Computed values

[PBEsol] EuCd2Ag3 (Cmmm, #65): V/N = 21.5 Å^3/atom
[PET-OMAD-S (machine-learned potential)] rocksalt yttrium arsenide (Fm-3m, #225), at 1.5 gigapascals: V/N = 23.4 Å^3/atom [lab value: YAs (Fm-3m) at ambient pressure: volume 24.21 Å³/atom (diffraction)]
[LAK] TiTaC2 (P4/mmm, #123): E_form = -0.89 eV atom⁻¹
[RPBE] β-lead fluoride: V/N = 18.7 Å^3/atom [lab value: volume 17.46 Å³/atom (diffraction)]
[PBEsol] Ga2NbSbO8 (Cm): elastic-constant Debye temperature TD = 478.6 K
[r2SCAN] ordered Hf0.5Ti0.5SSe, ultrathin sheet, uniaxial ε = +0.5% along the shortest lattice translation: energy difference ΔE with respect to the unstrained lattice = 0.182 meV per atom, in-plane uniaxial stress (+ tensile, − compressive) = 0.381 N/m
[r2SCAN+D3(BJ)] NbW3S7Se (P3m1, #156), -0.8% strain applied along the [11-20] axis: strain averaged over the two transverse directions = 0.154 %
[PBE] AuIn (Cmmm, #65), at 1.5 gigapascals: density of states within about 0.2 eV of the Fermi energy = 0.270 states/eV per atom, Fermi velocity averaged over the Fermi surface = 12.95 10⁵ m/s
[MACE-MPA-0 (machine-learned potential)] MnCoSb4 (P2/m, #10): compression modulus = 57 GPa
[PET-OMAD-S (machine-learned potential)] HfWSiC (Pmmm, #47): compression modulus = 194 GPa
[rVV10] TiWC (P3m1, #156): V/N = 12.8 Å^3/atom
[r2SCAN] Ga4HfGeSi2O14 (Cm, #8): V/N = 11.5 Å^3/atom